Simulation summary

According to TM, Mn2Fe4SiGe [P4/mmm, tetragonal] (1 + 1 superlattice) has a theoretical E_gap of 0.0 eV.
At the optPBE-vdW level, Os4Ga [I4/m, tetragonal] shows a theoretical E_gap of 0.0 eV.
At the PBEsol+DMFT level, Cr4Ga [I4/m, tetragonal] shows a theoretical E_gap of 0.0 eV.
At the r²SCAN level, argutite (germanium(IV) oxide) shows an atomic volume of 9 Å³/atom. In the lab, it shows a volume of 9.23 Å³/atom (diffraction).